Computed values

DFT (PBEsol) predicts that ordered GeS0.25Se0.5Te0.25 (#99) has a volume of 22.4 Å³ per atom. r2SCAN meta-GGA predicts that Hg4ZnBeS2Se4 (#8) has a volume of 24.6 Å³ per atom. r2SCAN meta-GGA predicts that Ga3Ba7O2 (#65) has a volume of 31.6 Å³ per atom. r²SCAN+D3(BJ) gives HfS2I2 (#2) a volume of 30.5 Å³ per atom. In the lab, unstrained Al2Na2As3 (P21/c) shows a volume of 22.70 Å³/atom (diffraction). DFT (PBEsol) gives Al2Na2As3 (#14) (+2.4% equibiaxial strain in (010)) a volume of 23.2 Å³ per atom. DFT-LDA gives AuSr8N4 (#166) a volume of 26.2 Å³ per atom. Measurements on unstrained AuRbSe (Cmcm) find a volume of 31.76 Å³/atom (diffraction). DFT (PBEsol) predicts that AuRbSe (#63) (-2% equibiaxial strain in (001)) has a volume of 31.3 Å³ per atom. DFT-LDA gives MnAl (Pm-3m) (-0.75% uniaxial strain along [111]) a volume of 11.8 Å³ per atom. PBE+U gives V3WP4O20 (P2) a volume of 12.5 Å³ per atom. Measurements on unstrained SrO (Fm-3m) find a volume of 17.18 Å³/atom (diffraction). DFT-LDA gives SrO (strontium oxide) (#194) (-1% equibiaxial strain in (11-20)) a volume of 15.9 Å³ per atom. Measurements on Co3ZrB2 (P6/mmm) find a volume of 10.39 Å³/atom (diffraction). r2SCAN meta-GGA gives Co3ZrB2 (#191) a volume of 10.1 Å³ per atom. HSE06 hybrid DFT predicts that Mg2Zn4Se5S (P1) has a volume of 23.6 Å³ per atom. r2SCAN meta-GGA gives ordered MgSe0.125Te0.875 (#25) a volume of 32.7 Å³ per atom. DFT (PBEsol) predicts that Li2PbF6 (lithium hexafluoroplumbate) (#150) has a volume of 12.1 Å³ per atom. DFT (PBEsol) predicts that CoIr2V (#59) has a volume of 12.7 Å³ per atom. DFT (PBEsol) predicts that CdPb3S2Se2 (#160) (-0.75% equibiaxial strain in (11-20)) has a volume of 25.2 Å³ per atom. CHGNet 0.3.0 (machine-learned potential) gives ordered CdS0.6Se0.2Te0.2 (#160) (P = 4 GPa) a volume of 21.7 Å³ per atom. r2SCAN meta-GGA predicts that PdRh3Ni4As2P2 (Pmm2) has a volume of 12.7 Å³ per atom. r2SCAN meta-GGA gives VFeGaC (P-3m1) a volume of 11.2 Å³ per atom. r2SCAN meta-GGA gives VZrGe (#139) a volume of 16.9 Å³ per atom. Measurements on Si (Fd-3m) find a volume of 20.02 Å³/atom (298 K, diffraction). r2SCAN meta-GGA predicts that Si (silicon) (#223) has a volume of 14.3 Å³ per atom. MACE-MPA-0 (machine-learned potential) predicts that ordered Cs0.25Rb0.75GdSe2 (#166) has a volume of 32.7 Å³ per atom. PET-OMAD-S (machine-learned potential) gives AgZnAlSe3 (Cm) (Cm order with 57% unlike pairs) a volume of 23.6 Å³ per atom. PET-MAD-S 1.6 (machine-learned potential) predicts that SnHgAg2S2Te2 (#5) has a volume of 28.8 Å³ per atom. HSE06+D3 predicts that ordered TlOCl0.5Br0.5 (#25) has a volume of 22.4 Å³ per atom. r2SCAN meta-GGA predicts that NaF5 (#141) has a volume of 12.8 Å³ per atom. HSE06 hybrid DFT predicts that Zn2CdSe2Te (#156) has a volume of 27.0 Å³ per atom. HSE06 hybrid DFT gives ordered Hg0.5Zn0.5Se (#8) a volume of 26.2 Å³ per atom. SevenNet-0 (machine-learned potential) predicts that WLuBa2O6 (#139) has a volume of 15.0 Å³ per atom. DFT (PBEsol) gives ordered Sn0.8Ge0.2Se (#79) a volume of 25.6 Å³ per atom. SevenNet-l3i5 (machine-learned potential) gives Ni9Pt2Ge (#139) (I4/mmm ordering, 67% unlike pairs) a volume of 11.8 Å³ per atom. MACE-MPA-0 (machine-learned potential) predicts that InGaFe (#47) has a volume of 17.5 Å³ per atom.